DFT results

With PBE, we obtain for FeGe3SeSTe2 (Pm) (remark: not the ground state) a density of 5.285 g/cm³, a mean distance to the nearest neighbour of 2.615 Å, a lattice constant a of 5.974 Å, a lattice constant b of 4.009 Å, a lattice constant c of 8.396 Å and a β of the conventional cell of 90.24 °. With PET-OMAD-S (machine-learned potential), we obtain for Ti4NbN5 (C2/m) (-1% uniaxial strain along [100]) an energy relative to the unstrained cell of 0.913 meV/atom and a uniaxial stress, positive in tension of -3.062 GPa. With Vashishta (force field), we obtain for 24R-SiC (under 6 GPa) a volume of 10.1 Å³ per atom. In the lab, SiC (24-layer polytype, R3m) at ambient pressure shows a volume of 10.37 Å³/atom (diffraction). Calculations on AlSc₄N₅ (R3̄m) (+2.4% biaxial strain parallel to (0001), zero out-of-plane strain) with PBEsol yield a mean distance to the nearest neighbour of 2.221 Å, a shortest distance from Sc to its first shell of neighbours of 2.245 Å and a longest distance from Sc to its first shell of neighbours of 2.251 Å.